| Crystal | Space group | System | Functional | Result | lab value |
|---|---|---|---|---|---|
| rhombohedral CuSiPS | No. 160 | at the lattice parameters of CuSiAsS | TASK | theoretical min. direct gap 1.227 eV | - |
| orthorhombic V₂MoO₈ | No. 35 | -2.25% uniaxial deformation along [010] | HSE06 | theoretical min. direct gap 2.734 eV | - |
| orthorhombic Cu₂SiS₃ | No. 44 | -2.25% (010) biaxial strain, out-of-plane dimension fixed | HSE06 | theoretical min. direct gap 1.363 eV; strain energy 11.16 meV/atom; ⟨σ∥⟩ (tension positive) -4.698 GPa | unstrained Cu2SiS3 (Cc): band gap 2.56 eV (powder) |
| wurtzite-stannite Cu₂CdSiS₄ | - | -1.5% uniaxial deformation along [010] | HSE06 | theoretical min. direct gap 2.328 eV | unstrained Cu2CdSiS4 (orthorhombic, Pmn21): band gap 2.45 eV |